{"compound": "RbCdSb", "space_group": "Pnma", "method": "HSEsol", "volume [Å³/atom]": 30.6}
{"compound": "CuFe3TiS4 (copper iron titanium sulfide)", "space_group": "P-43m", "method": "r²SCAN", "volume [Å³/atom]": 17.6}
{"compound": "Ni3P4", "space_group": "P21/c", "method": "GGA-PBE", "volume [Å³/atom]": 13.8}
{"compound": "SrH2 (strontium hydride)", "space_group": "Fm-3m", "method": "HSEsol", "volume [Å³/atom]": 16.3, "measured": "SrH2 (Pnma): volume 14.93 Å³/atom (293 K, diffraction)"}
{"compound": "RbCoF5 (rubidium cobalt fluoride)", "space_group": "P4/m", "method": "r2SCAN+U", "volume [Å³/atom]": 16.1}
{"compound": "Cs2CaBr4 (cesium calcium bromide)", "space_group": "P4/mmm", "method": "r2SCAN+rVV10", "volume [Å³/atom]": 40.8}
{"compound": "zircon-type CrO4Y", "method": "GGA-PBEsol", "volume [Å³/atom]": 13.0, "measured": "volume 13.17 Å³/atom (diffraction)"}
{"compound": "CsCoS2", "space_group": "Immm", "method": "r2SCAN+rVV10", "volume [Å³/atom]": 27.5}
{"compound": "C2HO2NS2", "space_group": "P21/c", "method": "r2SCAN+D4", "volume [Å³/atom]": 14.8}
{"compound": "Hg2CdF4 (mercury cadmium fluoride)", "space_group": "R-3m", "method": "GGA-PBE", "volume [Å³/atom]": 18.6}
{"compound": "ZnBe2MoN4 (zinc beryllium molybdenum nitride)", "space_group": "Pc", "method": "r²SCAN", "volume [Å³/atom]": 9.8}
{"compound": "NaAuHfF6 (sodium gold hafnium fluoride)", "space_group": "P-6", "method": "r²SCAN", "volume [Å³/atom]": 12.2}